Formula, Space group, System, experiment, Theory, Remark, Result
PtPd₅, P6̄m2, -, -, PET-OMat-S (machine-learned potential), -, bulk modulus B 174 GPa
NaAlS₂, R3̄m, -, -, PET-MAD-S 1.6 (machine-learned potential), -, cell volume per atom 21.5 A^3/atom
AuNi₂Sn, P4/mmm, -, -, DFT (PBEsol), -, electronic density of states near the Fermi level (within about 0.2 eV) 0.596 states/eV per atom; average Fermi velocity 3.714 10⁵ m/s; modulus of rigidity (Hill average) 48.62 GPa; Young's modulus E in the Hill approximation 133.4 GPa; second-order elastic constant C11 257.3 GPa; second-order elastic constant C12 106.3 GPa
HfZr₃SSe₇, P3m1, -, -, rVV10, -, cell volume per atom 25.6 A^3/atom
Mg3ZnTe4, P-43m, -, -, PBEsol+D3, doubtful: it includes the strain energy of another functional's geometry, ΔH_mix relative to ZnTe (F4̄3m) and MgTe (F4̄3m) 15.20 meV atom⁻¹
V₂Ni₃Pd, Pmm2, -, -, r2SCAN meta-GGA, -, cell volume per atom 11.9 A^3/atom
Y₂H₂ClI₃, P3m1, -, -, rVV10, -, mh* (harmonic average over directions) 1.228 m₀; modulus of rigidity (Hill average) 16.88 GPa; Young's modulus E in the Hill approximation 42.64 GPa; second-order elastic constant C11 88.23 GPa; second-order elastic constant C12 24.23 GPa
ordered Mg₀.₅Zn₀.₅O, P6̄m2, "ε_biax = +3% in the (101̄0) plane, all other strains zero", -, PET-OMat-S+D3(BJ) (machine-learned potential), -, "E_strained − E_unstrained 17.82 meV atom⁻¹; average in-plane normal stress (+ tensile, − compressive) 7.866 GPa"
LaMgPd2Zn, I-4m2, -, -, SCAN+rVV10, doubtful: it includes the strain energy of another functional's geometry, enthalpy of formation -0.72 eV atom⁻¹
TlK4CuO2S, P4/mmm, -, -, DFT (PBEsol), -, effective mass of electrons 0.44 m₀
MoWS2Se2, Cm, -, "MoWS2Se2 (alloy, P63/mmc): optical gap 1.74 eV (nanostructure, UV-Vis absorbance)", PBEsol+DMFT, -, calculated energy band gap 0.94 eV
Al₄P₂AsSb, Pmm2, under 0.5 GPa, -, DFT (PBEsol), without LO-TO splitting, ω_max(Γ) 403 cm-1